Experimentally, C4H3Cl4O4Rb (P-1) has a volume of 16.44 Å³/atom (295 K, diffraction). r2SCAN+rVV10 predicts that triclinic C4H3Cl4O4Rb (space group #2) has a V/N of 15 Å^3/atom.
DFT (r2SCAN) predicts that Nb4SiC2S (space group P-6m2) has a V/N of 14 Å^3/atom.